Calculated properties

AlAuTe$_2$ in Cm was studied in DFT (PBEsol), where its volume per atom equals 30 A^3/atom.

InAlN2 in P3m1 was studied in PET-OMAD-S (machine-learned potential), where its volume per atom equals 13 A^3/atom.

Al$_2$Ga$_2$InAs$_5$ in R3m was studied in DFT (PBEsol), where its volume per atom equals 24 A^3/atom.

Sc2CN in P4/mmm was studied in optB88-vdW, where its volume per atom equals 12 A^3/atom.

ZnMg$_3$Ge$_4$O$_{12}$ in C2 was studied in rigid-ion Morse (force field), where its volume per atom equals 11 A^3/atom.

Bi$_3$Sb in Fm$\bar{3}$m was studied in PET-OMat-S (machine-learned potential), where its volume per atom equals 31 A^3/atom.

Within DFT (PBEsol), orthorhombic platinum monosilicide in Pnma is found to have a volume per atom of 15 A^3/atom. In experiments on it, the volume is 14.95 Å³/atom (diffraction).

Within PET-OMat-S (machine-learned potential), RuNi in R-3m is found to have a volume per atom of 12 A^3/atom.

rhombohedral germanium(II) selenide was studied in rev-vdW-DF2, where its volume per atom equals 23 A^3/atom. In the lab, GeSe (Pnma) shows a volume of 22.91 Å³/atom (diffraction).

Within DFT-LDA, Pd$_4$Co$_3$ in C2/m is found to have a volume per atom of 13 A^3/atom.

monoclinic Al2InGaP3As in Cm was studied in SevenNet-0 (machine-learned potential), where its volume per atom equals 23 A^3/atom.

Within DFT (PBEsol), Al5SbPAs3 in Cm is found to have a volume per atom of 24 A^3/atom.

3R-moly disulfide was studied in optB88-vdW, where its volume per atom equals 18 A^3/atom. Experiment gives it a volume of 17.73 Å³/atom (diffraction).

Within PET-OMAD-S (machine-learned potential), In2Al2P3As in Amm2 is found to have a volume per atom of 23 A^3/atom.

Within PBE+D3(BJ), diarsenic triselenide in P2$_1$/c is found to have a volume per atom of 24 A^3/atom. Experimentally, As2Se3 (P21/c) has a volume of 25.93 Å³/atom (diffraction).

Within DFT (PBEsol), SnGe$_4$Si in Imm2 is found to have a volume per atom of 24 A^3/atom.

Within SevenNet-l3i5 (machine-learned potential), Hf6ZrTiN8 in Cm is found to have a volume per atom of 12 A^3/atom.

FeMnTe$_2$ in P$\bar{3}$m1 was studied in MACE-MPA-0 (machine-learned potential), where its volume per atom equals 21 A^3/atom.

Within DFT (PBE), Ti$_2$Zr$_2$HfN$_5$ in I4/mmm is found to have a volume per atom of 11 A^3/atom.

Lu3Pt3In2Sn in Amm2 was studied in PET-OMAD-S (machine-learned potential), where its volume per atom equals 20 A^3/atom.

Li4Ta3NbO12 in R3 was studied in MACE-MPA-0 (machine-learned potential), where its volume per atom equals 11 A^3/atom.

PbTaS$_2$ in P$\bar{6}$m2 was studied in PET-OMat-S (machine-learned potential), where its volume per atom equals 22 A^3/atom.

anti-CdCl2-type dicesium oxide was studied in SevenNet-l3i5+D3(BJ) (machine-learned potential), where its volume per atom equals 34 A^3/atom. Experiment gives it a volume of 33.10 Å³/atom (diffraction).

Within PBE+D3(BJ), SnSiO$_4$ in C222$_1$ is found to have a volume per atom of 16 A^3/atom.

Ga$_2$In$_2$As$_3$P in Cm was studied in GFN1-xTB (tight binding), where its volume per atom equals 25 A^3/atom.

Within DFT-LDA, Al$_2$InAsSb$_2$ in I$\bar{4}$m2 is found to have a volume per atom of 28 A^3/atom.

monoclinic Sc4In2GaAlN8 in Cm was studied in WC, where its volume per atom equals 11 A^3/atom.

Within revPBE, fcc indium metal is found to have a volume per atom of 29 A^3/atom. Experiment gives In (I4/mmm) a volume of 26.02 Å³/atom (diffraction).

Within PBE+D3, zinc telluride in F$\bar{4}$3m is found to have a volume per atom of 29 A^3/atom. When it is measured, the volume is 28.22 Å³/atom (diffraction).

Tl$_2$Cs$_2$Cl$_3$F$_3$ in R3m was studied in PET-MAD-S 1.6+D3(BJ) (machine-learned potential), where its volume per atom equals 27 A^3/atom.

Fe$_2$CaP$_2$ in I4/mmm was studied in DFT (PBEsol), where its volume per atom equals 14 A^3/atom. As measured, it has a volume of 14.84 Å³/atom (diffraction).

Within DFT (PBEsol), Ga$_2$InN$_3$ in Cmc2$_1$ is found to have a volume per atom of 13 A^3/atom.